| Crystal | Symmetry | Case | Theory | Computed band gap [eV] | expt. |
|---|---|---|---|---|---|
| GaS | R-3m | - | LC-ωPBE | 6.99 | GaS (3-layer polytype, R-3m): band gap = 2.55 eV (film, room-temperature photoluminescence) |
| Ti₂N₂O | I4/mmm, tetragonal | - | HSE06 | 1.77 | - |
| MgCuZn2 | I-4m2 | - | PBEsol | 0.00 | - |
| SrMgPd2Zn2 | P-3m1 | - | PBEsol | 0.00 | - |
| Ni₂PtHf | P4/mmm, tetragonal | - | PBEsol+DMFT | 0.00 | - |
| Y₂Ba₂O₅ | C2/m, monoclinic | - | DD-r2SCANH | 5.22 | - |
| CdZnIn4O8 | R3m | -0.8% biaxial strain in the (0001) plane | M08-SO | 4.83 | - |
| GaAl₂Zn₆V₃ | C2/m, monoclinic | -1.5% biaxial strain in the (001) plane | r2SCAN+SOC | 0.00 | - |